Calculations on the (10-10) facet of Ti2NCl [P-3m1] (5.3-Å-thick slab) with GGA-PBE yield a work function of 3.4 eV.
Calculations on Ti2CaO5 [Pmmn] with HSEsol yield a calculated Eg of 4.7 eV.
Calculations on GaTlSeS [Fmmm] with GGA-PBEsol yield a directional harmonic mean hole mass ⟨1/mh*⟩⁻¹ of 0.519 m₀ and a maximum zone-centre phonon frequency ω_max of the modelled cell of 348.5 1/cm.
With GGA-PBE, we obtain for Sb incorporated on the Sn sublattice (Sb_Sn) in Sn2W [P6222] (16.7% Sb substitution) a unit-cell parameter a of 5.247 Å, a cell length c of 7.632 Å, an avg. dopant–NN distance (10 neighbors) of 3.004 Å and a volume change per atom of 1.436 %.
With GGA-PBE, we obtain for a film, in (111) orientation, of molybdenum (slab thickness of about 8 Å) a D(E) averaged from about 0.2 eV below to about 0.2 eV above EF of 0.728 states/eV per atom.
With rSCAN, we obtain for Rh3ScB [Pm-3m] a D(E) averaged from about 0.4 eV below to about 0.4 eV above EF of 0.512 states/eV per atom.
Calculations on GST124 [R-3m] with PET-MAD-S 1.6 (machine-learned potential) yield an atomic volume of 30 Å^3/atom.
With PBE0@PBE, we obtain for the (010) surface of CdZnSe2 [Cm] (6.2 Å film) an ionization potential (IP) of 6.8 eV.
Calculations on the (001) surface of rock-salt ScBi [Fm-3m] (14.9 Å film) with GGA-PBEsol yield an average nearest-neighbor distance of 2.927 Å, a film thickness (nucleus to nucleus) of 12.19 Å and a shortest interatomic distance d_min of 2.865 Å.
With PET-MAD-S 1.6+D3(BJ) (machine-learned potential), we obtain for Be incorporated on the Ga sublattice (Be_Ga) in ordered Al0.75Ga0.25As [P-43m] (1/4 substitution) a substitution energy of 0.6 eV.
Experimentally, TlCl (Pm-3m) has a formation enthalpy of -204.1 kJ/mol (298 K). With GGA-PBEsol, we obtain for thallium(I) chloride [Fm-3m] (remark: doubtful: it includes the strain energy of another functional's geometry) a ΔEf of -0.9 eV/atom.
Calculations on In2Zn2Se3S [P4/mmm] with r²SCAN+rVV10 yield a ΔEf of -0.6 eV/atom.
Calculations on the (11-20) facet of magnesium germanium nitride [P3m1] (11.2-Å-thick slab) with SCAN yield an electron affinity χ of 4.0 eV.
With GGA-PBEsol, we obtain for CuAl3 [C2/m] a unit-cell parameter a of 8.981 Å, a unit-cell parameter b of 2.800 Å, a cell length c of 4.781 Å and a β (conventional cell) of 101.3 deg.
With PET-MAD-S 1.6 (machine-learned potential), we obtain for TaNb2N3 [Amm2] an atomic volume of 11 Å^3/atom.
Experiment gives bulk Ta2O5 (Amm2) a band gap of 4.0 eV (powder, diffuse reflectance). With HSE06@PBE, we obtain for the (010) facet of tantala [Cmmm] (19.7-Å-thick slab) a calculated Eg (direct) of 3.866 eV.